Simulation summary

According to r2SCAN+D4, CuCd(OH)4 (space group Pm) has a theoretical energy band gap of 1.21 eV.

According to HSE06, Zr3Se2S4 (space group P3m1) has a theoretical energy band gap of 1.27 eV.

According to r²SCAN, Be7B40C (space group P1) has a theoretical energy band gap of 1.39 eV.

According to HSE06, palmierite-type Ba3Nb2O8 (space group R-3m) has a theoretical energy band gap of 6.14 eV.

According to HSE06, Na3La3Sn2Ge (space group Pmc21) has a theoretical energy band gap of 0.00 eV.

According to HSE06, Th2SbON (space group Cmme) has a theoretical energy band gap of 0.99 eV.

According to HSE06, LiGaO2 (space group P3121) has a theoretical energy band gap of 4.93 eV. When LiGaO2 (Pna21) is measured, the band gap is 5.6 eV (powder, optical band gap).

At the GGA-PBE level, VCoP (space group Pnma) (non-spin-polarized) shows a theoretical energy band gap of 0.00 eV.